DFT results

compound & symmetry & case & observed & theory & volume [Å³/atom] \\
\hline
orthorhombic NbInSn & Cmcm & - & - & r2SCAN+SOC & 20.8 \\
MgAu5As & P4/mmm & - & - & r2SCAN+D3(BJ) & 18.2 \\
trigonal SrAg2S2 & P-3m1 & - & - & DFT (LDA) & 20.7 \\
tetragonal Y2AsN & P4/mmm & - & - & DFT-HSE06 & 19.8 \\
monoclinic calcium pyroniobate (Ca2Nb2O7) & C2/m & - & Ca2Nb2O7 (Pna21): volume 12.73 Å³/atom (293 K, diffraction) & r2SCAN+D3(BJ) & 15.8 \\
triclinic TaAsP & P-1 & - & - & DFT-PBEsol & 16.7 \\
orthorhombic AlB2N3 & Imm2 & - & - & DFT-r2SCAN & 7.3 \\
monoclinic CdSnPAs & Cc & - & - & SevenNet-0 (machine-learned potential) & 27.6 \\
PSF3 & Pmn21 & - & - & PET-MAD-S 1.6+D3(BJ) (machine-learned potential) & 17.8 \\
orthorhombic Zr3W & Immm & - & - & DFT-r2SCAN & 21.1 \\
Zn3HgS3Se & Pm & - & - & r2SCAN+D4 & 21.5 \\
rhombohedral perovskite potassium niobium oxide & - & - & KNbO3 (P4mm): volume 12.98 Å³/atom (diffraction) & DFT-PBEsol & 12.8 \\
trigonal In4P2AsSb & P3m1 & (0001) biaxial strain, ε = -1% & - & vdW-DF2 & 31.8 \\
Sr2CaBN3 & P4/mmm & - & - & rSCAN & 16.5 \\
monoclinic KNa3N4Cl2 & Cm & - & - & DFT-HSE06 & 19.0 \\
hexagonal KTlSi & P-6m2 & - & - & DFT-PBEsol & 31.6 \\
half-Heusler NbFeBi & - & - & - & DFT-r2SCAN & 18.4 \\
orthorhombic Mg4SSe2Te & Pmm2 & - & - & DFT-r2SCAN & 27.0 \\
rhombohedral BaTa2As2O11 & R-3m & (11-20) biaxial strain, ε = +2.4% & - & PET-MAD-S 1.6 (machine-learned potential) & 16.1 \\
tetragonal YLa2Ga3 & P4/mmm & - & - & OFR2 & 24.5 \\
hexagonal sodium peroxide (NaO) & P63/mmc & - & NaO (P-62m): volume 12.40 Å³/atom (diffraction) & DFT-r2SCAN & 12.1 \\
Ta4Nb3 & P6/mmm & -3.6% biaxial strain in the (0001) plane & - & DFT-r2SCAN & 17.6 \\
monoclinic Y6Zn4GaSn & C2/m & - & - & DFT-HSE06 & 23.6 \\
cubic CsLuRuH6 & F-43m & - & - & DFT-r2SCAN & 12.5 \\
tetragonal strontium selenate (SrSeO4) & I41/a & (001) biaxial strain, ε = -2.25% & unstrained SrSeO4 (P21/c): volume 14.52 Å³/atom (diffraction) & r2SCAN+D4 & 13.4 \\
hexagonal CsNdS2 & P63/mmc & at 2 GPa & - & Hartree-Fock & 33.0 \\
monoclinic Sc2Se2O6ClF & Pm & - & - & DFT-PBEsol & 16.6 \\
tetragonal Ba2Sc2O5 & P4/mmm & at 9 GPa & - & DFT-PBEsol & 14.3 \\
Cd2Pb2STe3 & P3m1 & - & - & r2SCAN+SOC & 37.9 \\
rhombohedral YScO2 & R-3m & - & - & DFT-PBEsol & 16.3 \\
orthorhombic Cs4K2Rb2SeS3 & Fmm2 & - & - & HISS & 42.0 \\
hexagonal PtRh & P-6m2 & - & - & MACE-MPA-0 (machine-learned potential) & 15.0 \\